DFT results

r²SCAN run on palladium disulfide [#58] finished: V/N = 17.8 Å^3/atom [experiment: PdS2 (Pbca): volume 18.99 Å³/atom (diffraction)]
r2SCAN+rVV10 run on P₂Se₆TbTl [#4] finished: V/N = 25.9 Å^3/atom